First-principles data

At the r2SCAN+D3(BJ)-ATM+SOC level, GaZr₆P₂ [P6̄2m, #189] shows a cell volume per atom of 19.2 Å³/atom.

At the PBEsol level, Ca₂Cs₂PAs [P2₁/m, #11] shows a cell volume per atom of 34.7 Å³/atom.

According to PBEsol, CoMnSi₂ [P2₁, #4] has a cell volume per atom of 10.9 Å³/atom.

According to PBEsol, CrCuTe₂ [Cm, #8] (remark: not the ground state) has a cell volume per atom of 22.6 Å³/atom.

At the PET-OMat-S (machine-learned potential) level, NbNi [Pmma] shows a cell volume per atom of 14.4 Å³/atom.

According to MACE-MPA-0 (machine-learned potential), Nb4B2TiSe [P-6m2] has a cell volume per atom of 15.2 Å³/atom.

At the r2SCAN level, Ni₆VTa [Pmm2, #25] (ε_biax = +2.4% in the (010) plane) shows a cell volume per atom of 11.8 Å³/atom.

According to PBEsol, BaAl2ZrO6 [R32] has a cell volume per atom of 10.7 Å³/atom.

According to HSE06, MgIn2SeSTe2 [P1] (P1 order with 50% unlike pairs) has a cell volume per atom of 31.8 Å³/atom.

At the Hartree-Fock level, B₂PSb [I4̄2d, #122] shows a cell volume per atom of 14.8 Å³/atom.

According to r2SCAN, Ru₃Ta₄ [P6/mmm, #191] has a cell volume per atom of 16.3 Å³/atom.

At the PBEsol level, Cu3ZnAl2 [Imma] (-3.6% biaxial strain in the (001) plane) shows a cell volume per atom of 12.2 Å³/atom.

At the r2SCAN level, double perovskite NbAlSr₂O₆ shows a cell volume per atom of 11.8 Å³/atom.

According to r2SCAN, GaFeMn₁₄ [Amm2, #38] (remark: doubtful) has a cell volume per atom of 14.0 Å³/atom.

According to MACE-MPA-0 (machine-learned potential), CuO [C2/m, #12] has a cell volume per atom of 10.9 Å³/atom. Experimentally, CuO (C2/c) has a volume of 10.13 Å³/atom (diffraction).

At the r2SCAN level, trigonal Te shows a cell volume per atom of 36.2 Å³/atom. Experiment gives it a volume of 33.77 Å³/atom (diffraction).

According to TM, Au₂Ni [Cmcm, #63] has a cell volume per atom of 14.9 Å³/atom.

According to PBEsol, MgRb₂H₄ [I4/mmm, #139] has a cell volume per atom of 16.9 Å³/atom.

At the PBEsol level, Al7PAs6 [R3m] (+2% biaxial strain in the (0001) plane) shows a cell volume per atom of 23.2 Å³/atom.

According to SevenNet-0 (machine-learned potential), MgSiAsP [C2, #5] (ordered, space group I212121) has a cell volume per atom of 22.7 Å³/atom.

According to HSE06, BaAgPO4 [P-421m] has a cell volume per atom of 19.0 Å³/atom.

According to WC, FeRuSrP₂ [I4̄m2, #119] has a cell volume per atom of 17.0 Å³/atom.

At the r2SCAN level, In₃Pt₂ [P3̄m1, #164] ([112̄0] axis strained uniaxially by -2%) shows a cell volume per atom of 20.1 Å³/atom.

According to LDA, Al₅Ag [P4/mmm, #123] has a cell volume per atom of 15.9 Å³/atom.